Calculated properties

tetragonal Zr₂HfC₃ (space group I4/mmm), fixed HfTa₂C₃ cell | GGA-PBEsol (remark: doubtful) | Drude ħω_p (rms average over x, y and z): 3.406 eV | ωp (basal plane): 3.408 eV
trigonal TiZr₂N₃ (space group P3̄m1) | r²SCAN (remark: doubtful) | Drude ħω_p (rms average over x, y and z): 6.980 eV | ωp (basal plane): 6.826 eV
rock-salt YAs (space group Fm-3m) | GGA-PBEsol | Drude ħω_p (rms average over x, y and z): 2.542 eV | directionally averaged resistivity–mean free path product: 55.45 10⁻¹⁶ Ω m² | Poisson's ratio from the Hill-averaged bulk and shear moduli: 0.232 | longitudinal acoustic velocity (polycrystalline average): 5.203 km s⁻¹ | shear sound speed (polycrystalline): 3.075 km s⁻¹ | Debye temperature derived from elastic moduli: 352.8 K
NiAs-type CuSn | GGA-PBEsol | Drude ħω_p (rms average over x, y and z): 9.021 eV | ωp (basal plane): 9.489 eV | ωp ∥ c: 8.003 eV | directionally averaged resistivity–mean free path product: 7.068 10⁻¹⁶ Ω m² | in-plane ρ0 × λ (⊥ c): 6.530 10⁻¹⁶ Ω m² | out-of-plane (c-axis) ρλ product: 8.462 10⁻¹⁶ Ω m²
In (space group I4/mmm), +1.5% shear strain between [001] and [100] | r²SCAN (remark: doubtful: the k-mesh, or the interpolation on it, may be too coarse) | Drude ħω_p (rms average over x, y and z): 10.87 eV | directionally averaged resistivity–mean free path product: 7.098 10⁻¹⁶ Ω m² [experimental value: unstrained In (I4/mmm): plasma energy 10.9 eV (unrestricted Drude plus two-Lorentz fit)]
hexagonal MgRu (space group P6̄m2) | GGA-PBEsol | Drude ħω_p (rms average over x, y and z): 5.622 eV | ωp (basal plane): 5.906 eV | ωp ∥ c: 5.008 eV | directionally averaged resistivity–mean free path product: 7.390 10⁻¹⁶ Ω m² | in-plane ρ0 × λ (⊥ c): 6.621 10⁻¹⁶ Ω m² | out-of-plane (c-axis) ρλ product: 9.627 10⁻¹⁶ Ω m²
trigonal Pd₂AuSbSn (space group P3m1) | GGA-PBEsol | Drude ħω_p (rms average over x, y and z): 5.377 eV | ωp (basal plane): 5.520 eV | ωp ∥ c: 5.081 eV | directionally averaged resistivity–mean free path product: 12.84 10⁻¹⁶ Ω m² | in-plane ρ0 × λ (⊥ c): 12.40 10⁻¹⁶ Ω m² | out-of-plane (c-axis) ρλ product: 13.81 10⁻¹⁶ Ω m²
cubic CdV₃N (space group Pm3̄m), fixed Ni₃CdN cell | GGA-PBEsol | Drude ħω_p (rms average over x, y and z): 3.895 eV | directionally averaged resistivity–mean free path product: 8.019 10⁻¹⁶ Ω m² | Poisson's ratio from the Hill-averaged bulk and shear moduli: 0.366 | longitudinal acoustic velocity (polycrystalline average): 7.709 km s⁻¹ | shear sound speed (polycrystalline): 3.542 km s⁻¹ | Debye temperature derived from elastic moduli: 535.2 K